[optB88-vdW] MoPb2 (space group P6222): calculated E_gap = 0.00 eV
[PET-OMat-S (machine-learned potential)] Zn5S3Te2 (space group I-4m2, no. 119): Voigt–Reuss–Hill shear modulus = 27.13 GPa, Young's modulus (Voigt–Reuss–Hill average) = 70.09 GPa, elastic stiffness c11 = 101.8 GPa, elastic stiffness c12 = 24.34 GPa, elastic stiffness c13 = 44.32 GPa, elastic stiffness c33 = 75.94 GPa
[MACE-MPA-0 (machine-learned potential)] LiSnS3 (space group P4mm): volume = 24.1 Å³/atom
[PBEsol] cubic BTO (space group Pm-3m, no. 221): heat of formation = -3.18 eV/atom [observed: BaTiO3 (P4mm): formation enthalpy = -1660 kJ/mol (298 K, Barin's thermochemical tables)]
[PBEsol] Fe2RuPd (space group P4/mmm, no. 123), at the lattice parameters of Fe2CoPd: mean density of states in a window of roughly ±0.2 eV centred on EF = 1.231 states/eV per atom, mean Fermi velocity ⟨vF⟩ = 2.643 10⁵ m/s, spin polarization P close to the Fermi level = -17.84 %, maximum spin magnetic moment on a single atom = 2.359 Bohr magnetons
[PBEsol] K2GeAs2 (space group Ibam, no. 72), +2% (001) biaxial strain: maximum first-shell bond length around potassium = 3.582 angstrom, strain component in the direction normal to (001) = -0.464 %
[HSE06] CuGaAsCl (space group I212121) (remark: doubtful: the step to a band edge, which was taken from another method's bands, may not hold here): calculated E_gap = 1.22 eV
[LDA] Al3GaN4 (space group Pm-3m, no. 221), +2.25% equibiaxial strain in (001), other strain components zero: calculated E_gap = 1.28 eV [observed: Al0.75Ga0.25N (alloy, wurtzite, P63mc): band gap = 5.25 eV (film, 300 K, deep-UV photoluminescence)]
[PBEsol] SnPbSi2Ge4 (space group I-4), +1% biaxial strain in the (001) plane: volume = 25.6 Å³/atom
[PBEsol] Ta3Nb5C8 (space group P3m1, no. 156): heat of formation = -0.23 eV/atom
[PBEsol] Y6ScGaN8 (space group C2/m), +3% uniaxial strain along [010], other dimensions held: mean nearest-neighbour (NN) spacing = 2.371 angstrom, shortest N–neighbor distance in the first coordination shell = 2.308 angstrom, maximum first-shell bond length around nitrogen = 2.444 angstrom
[PBE] scheelite lanthanum niobate: me* = 3.38 m_0
[PBE+D3(BJ)] SbBP2 (space group R3m, no. 160), at 4.5 gigapascals: DOS at the Fermi level = 0.244 states/eV per atom, mean Fermi velocity ⟨vF⟩ = 12.90 10⁵ m/s
[PET-OMat-S (machine-learned potential)] SnHf2SiO8 (space group Imm2, no. 44): lowest ω_opt(Γ) (< 0 if imaginary) = 69.24 1/cm
[PBEsol] Ge2CO6 (space group C2, no. 5), [010]–[100] shear strain: +4.5%: calculated E_gap = 3.65 eV
[PBEsol] Na3Fe3NiO8 (space group R-3m, no. 166), +0.8% (0001) biaxial strain (remark: doubtful): volume = 10.0 Å³/atom